Simulation summary

Formula & Symmetry & Functional & Atomic volume [Å³/atom] & observed \\
\hline
Ca(OH)$_2$ (slaked lime) & C2/c & DFT (r2SCAN) & 10 & Ca(OH)2 (P-3m1): volume 10.84 Å³/atom (83 K, diffraction) \\
TaIr$_2$Cu & I4/mmm & DFT (r2SCAN) & 14 & - \\
Pd$_6$BiSb$_2$ & P-62m & DFT (r2SCAN) & 18 & - \\
Ca(BF$_4$)$_3$ & P6$_3$/m & DFT (r2SCAN) & 13 & - \\